Computed values

PET-OMAD-S (machine-learned potential) gives AlGaAsSb [P3m1] (applied [1-100]–[0001] shear of +1.8%) (remark: without LO-TO splitting) a top zone-centre optical mode of 343 cm^-1.

As measured, SiC (F-43m) has a highest zone-centre phonon of 797.5 cm⁻¹ (3C (zinc blende), 292 K, FTIR reflectance). PBE+D3 predicts that 3C-SiC (remark: without LO-TO splitting) has a top zone-centre optical mode of 784 cm^-1.

GGA-PBE gives AlYB2N4 [Pm] (remark: without LO-TO splitting) a top zone-centre optical mode of 1188 cm^-1.

DFT-LDA predicts that MnSe [Fm-3m] (remark: without LO-TO splitting) has a top zone-centre optical mode of 203 cm^-1.